Calculated properties

formula	symmetry	case	method	remark	result	measured
WZ aluminium arsenide	-	-	LAK	doubtful: it includes the strain energy of another functional's geometry	heat of formation -0.57 eV/atom	AlAs (F-43m): formation enthalpy -116.3 kJ/mol, or -0.6027 eV/atom (298.15 K)
CaMgS2	R-3m	-	HSE06@PBE	-	theoretical direct band gap 4.881 eV	-
InAlSb2	R3m	Ge substituting for Al, under +0.75% of biaxial strain in the (0001) plane ({111} on the underlying cubic axes), 1 in 7	PET-MAD-S 1.6 (machine-learned potential)	-	substitution energy 0.98 eV	-
Ga4Al4P7As	P3m1	-	MACE-MPA-0 (machine-learned potential)	-	shear modulus (VRH average) 42.04 GPa; Young's modulus E in the Hill approximation 108.4 GPa; single-crystal elastic constant C11 142.8 GPa; single-crystal elastic constant C12 62.36 GPa; single-crystal elastic constant C13 45.71 GPa; single-crystal elastic constant C33 180.2 GPa	-
WMoSeSTe2	-	isolated sheet	PET-OMat-S (machine-learned potential)	-	E_mix (reference: WMoS2Te2 and WMoSe2Te2 sheets of the same type) -1.776 meV/atom	-
K2Ba3Ca3	R3m	-	LAK	-	average DOS within approximately ±0.4 eV of the Fermi level 1.363 states/eV per atom	-
yttrium sesquioxide	-	(100)-oriented film, approximately 11 Å thick, with Se on the outermost O sites	PBEsol	-	average distance from each atom to its closest neighbor 2.238 angstrom; height difference Δz between the highest and lowest atoms 12.18 angstrom; nearest-neighbour separation between a substitutional atom and the host film 2.785 angstrom	-
Ga4TeSe3	P3m1	neutral interstitial Ga (Ga_i), relative to the pure elements, supercell of 32 atoms	vdW-DF-cx	doubtful: it includes the strain energy of another functional's geometry	E_form 1.66 eV	-
ScSbSeTe2	Cm	sheet, 2 layers	PBE+D3(BJ)	-	cleavage energy E_cl 0.44 J/m²	-
CdZn3S2Se2	P3m1	P substitutional on S (P_S) (next to 4 Zn), on 1 of 8 sublattice sites	LDA	doubtful	M_tot per cell 0.000 Bohr magnetons; largest on-site spin moment 0.000 Bohr magnetons	-
wurtzite zinc monosulfide	-	(10-10) surface plane, d_slab = 13.3 Å	PBE	-	VBM depth below vacuum 6.01 eV	ZnS (phase not stated): ionisation energy 7.5 eV
NiSi2	Fm-3m	-	PET-OMAD-S (machine-learned potential)	-	average volume per atom 13.1 Å3/atom	volume 13.17 Å³/atom (diffraction)
titanium orthosilicate	Cmmm	Ga substitutional on Ti (Ga_Ti), on 1 of 4 sublattice sites	LDA	-	substitution energy 5.17 eV	-
copper	-	(111)-oriented film, approximately 10 Å thick, with Ni on the outermost Cu sites	LDA	doubtful	near-E_F spin polarization -38.85 %; largest on-site spin moment 0.235 Bohr magnetons	-
InGaSeTe	P3m1	sheet, 1 layer	r²SCAN	doubtful	conduction band minimum below the vacuum level 3.52 eV	-
WMoTe2Se2	-	isolated sheet	PBE	-	VBM depth below vacuum 4.84 eV	-
CaPd2As2	I4/mmm	(100) surface, 6.4 Å film	PBEsol	doubtful	WF 4.07 eV	-
4H-metallic silver	P6_3/mmc	(0001) surface plane, d_slab = 4.7 Å	r²SCAN	-	average distance from each atom to its closest neighbor 2.906 angstrom; extent of the slab's atomic coordinates along the surface normal 2.393 angstrom; minimum interatomic distance 2.906 angstrom	-
zinc-blende GaP	F-43m	(110) surface, 3.8 Å film	PBEsol	-	average distance from each atom to its closest neighbor 2.282 angstrom; extent of the slab's atomic coordinates along the surface normal 2.332 angstrom; minimum interatomic distance 2.282 angstrom	-
AlBN2	Cm	(010) surface plane, d_slab = 5.4 Å	PBEsol	doubtful: it includes the strain energy of another functional's geometry	surface energy 1.84 J/m²	-
SnSiO4	Cmmm	(010) surface plane, d_slab = 13.0 Å	MACE-MPA-0 (machine-learned potential)	-	surface energy 1.08 J/m²	-
potassium aluminium tetrafluoride	-	(100)-oriented film, ~7 Å thick, indexed on the ordered crystal's axes, outermost F replaced by Br	PBE	-	VBM depth below vacuum 7.02 eV	-
LuCu5	F-43m	-	r²SCAN+SOC	-	average DOS within approximately ±0.4 eV of the Fermi level 0.469 states/eV per atom	-
Nb2AsP	Imm2	(010) surface, 6.9 Å film	PBEsol	-	WF 4.76 eV	-